Simulation summary

Crystal  Space group  Case  Method  Remark  Result  lab value
Cs2AgF5  P4/mmm  barium atom occupying a cesium lattice site, x_Ba = 25%  TM  doubtful: the moment doesn't fit the electron count, so bands are partly filled on this k-mesh  net μ_spin per cell 2.5 Bohr magnetons; maximum spin magnetic moment on a single atom 0.616 Bohr magnetons  -
wurtzite-stannite CZGeS  Pmn2_1  platinum atom occupying a copper lattice site, 1 in every 8 substituted  DFT-PBEsol  -  substitution energy 1.58 eV  -
HfCoAl5  P4/mmm  neutral Al-on-Hf antisite, 28-atom cell, from the pure elements  rSCAN  doubtful: it includes the strain energy of another functional's geometry  defect formation enthalpy ΔHf 2.46 eV  -
NaLiZnSe2  C2/m  (001) surface, 7.9 Å film  SevenNet-l3i5 (machine-learned potential)  -  surface energy per unit area 0.26 J/m²  -
Ag2CuIn4(110)  C2/m  12.2 Å slab  r²SCAN+SOC  -  E_vac − EF 4.11 eV  -
MgLa2Pd2  P4/mbm  neutral interstitial helium, 30 atoms/cell  DFT-r2SCAN  -  mean density of states in a window of roughly ±0.4 eV centred on EF 0.638 states/eV per atom  -
Ba2Bi2Se5  P-3m1  arsenic atom occupying a selenium lattice site (next to 3 Bi), 1 in every 20 substituted  SCAN  -  net μ_spin per cell 0.998 Bohr magnetons; maximum spin magnetic moment on a single atom 0.272 Bohr magnetons  -
Cd7HgS8  P3m1  neutral vacancy on the sulfur sublattice (site 8 of 8), 48 atoms/cell  DFT-HSE06  -  theoretical maximum gap around the Fermi energy 1.654 eV; theoretical E_gap (HOMO-LUMO) 1.654 eV  -
Ni5GaSe2  I4/mmm  freestanding sheet, 1-layer-thick film  HISS  doubtful  E_vac − EF 5.26 eV  -
aluminium (Al)  I4/mmm  -  DFT-HSE06  doubtful  mean density of states in a window of roughly ±0.4 eV centred on EF 0.325 states/eV per atom  -
Cu5ZnO8  I-4m2  Cd substituting for Cu (4-fold site), 1 in 10  DFT-HSE06  doubtful: it includes the strain energy of another functional's geometry  substitution energy -1.13 eV  -
SrCl4(100)  P-1  5.1 Å slab  TASK  -  E_vac − E_VBM 8.05 eV  -
BaMgAg  P4/nmm  -  r²SCAN-L  doubtful: it includes the strain energy of another functional's geometry  E_form -0.18 eV per atom  -
Mg4La2PtCu(010)  Amm2  6.5 Å slab  DFT-HSE06  doubtful: it includes the strain energy of another functional's geometry  surface energy per unit area 0.97 J/m²  -
Au4CuInSn6  R3  platinum atom occupying a gold lattice site (site 1 of 4), 1 in every 8 substituted  SOGGA11  doubtful: it includes the strain energy of another functional's geometry  substitution energy -0.92 eV  -
Au3Zn2Cu6  C2/m  -  DFT-r2SCAN  -  V/N 13.5 Å³ per atom  -
MnNi2(001)  I4_1/amd  10.8 Å slab  DFT-PBEsol  -  E_vac − EF 4.69 eV  -
Co2PdAl3(110)  P4/mmm  7.9 Å slab  DFT-PBEsol  -  mean density of states in a window of roughly ±0.2 eV centred on EF 0.648 states/eV per atom; spin polarization near the Fermi level -17.25 %; maximum spin magnetic moment on a single atom 0.680 Bohr magnetons  -
W2SeTe3  P-3m1  neutral antisite tungsten on the tellurium sublattice (site 1 of 3), 48 atoms/cell  mBEEF  doubtful  net μ_spin per cell 0.147 Bohr magnetons; maximum spin magnetic moment on a single atom 0.030 Bohr magnetons  -
Ti4WAl2C3  R3m  -  r²SCAN+SOC  -  mean density of states in a window of roughly ±0.4 eV centred on EF 0.335 states/eV per atom  -
Ga3Bi(0001)  P6_3/mmc  9.2 Å slab  DFT-PBEsol  -  average nearest-neighbor distance ⟨dNN⟩ 2.853 Å; distance between the top and bottom atomic planes of the slab 6.899 Å; shortest interatomic distance d_min 2.802 Å  -
orthorhombic LaTiO3  Pnma  Sn substituting for Ti, 1 in 8  r²SCAN+D3(BJ)  doubtful: the cells may be in different spin or electronic states, so their differences needn't come from the stated change  mean density of states in a window of roughly ±0.4 eV centred on EF 0.501 states/eV per atom  -
Al2Se3  Cm  -  DFT-HSE06  -  V/N 25.4 Å³ per atom  Al2Se3 (Cc): volume 24.63 Å³/atom (diffraction)
SrTa3O6  R3m  tungsten atom occupying a tantalum lattice site, 1 in every 15 substituted  DFT-r2SCAN  -  cell parameter a 12.11 Å; cell length c 2.824 Å; avg. dopant–NN distance (6 neighbors) 2.120 Å; ΔV_atom/V_atom -0.241 %  -
Y2CF2  -  (11-20) film, about 7 Å thick (on the ordered crystal's own axes)  DFT-r2SCAN  -  E_vac − E_VBM 3.05 eV  -
CaMgP(100)  I4/mmm  4.1 Å slab  DFT-r2SCAN  -  theoretical E_gap 0.58 eV  -
BaMnCoP2(100)  I-4m2  7.6 Å slab  optB88-vdW  -  mean density of states in a window of roughly ±0.2 eV centred on EF 0.618 states/eV per atom; spin polarization near the Fermi level -31.16 %; maximum spin magnetic moment on a single atom 3.225 Bohr magnetons  -
Mo2RhNi  I4/mmm  -  DFT-r2SCAN  -  E_form -0.05 eV per atom  -
TiRhCuSn(110)  F-43m  6.6 Å slab  PET-OMat-S (machine-learned potential)  -  surface energy per unit area 1.28 J/m²  -
Cu4As(110)  I4/m  12.3 Å slab  HSEsol  doubtful: it includes the strain energy of another functional's geometry  surface energy per unit area 1.43 J/m²  -
InGa2AlS6  C2/c  neutral antisite indium on the aluminum sublattice, 40 atoms/cell  DD-r²SCANH  -  theoretical maximum gap around the Fermi energy 2.733 eV; theoretical E_gap (HOMO-LUMO) 2.733 eV  -
ZrNi2Si2  I4/mmm  Cr substituting for Zr, 1 in 5  vdW-DF2  doubtful: it includes the strain energy of another functional's geometry  substitution energy 2.88 eV  -